LDA run on B2NP in No. 156 (remark: doubtful: the gap is so narrow that the bands may be crossed or inverted) finished: calculated band gap = 0.02 eV
evGW0@PBEsol run on alpha-AlH3 finished: calculated band gap = 4.63 eV; vs observed: optical gap 3.72 eV (powder, UV-vis diffuse reflectance absorption edge)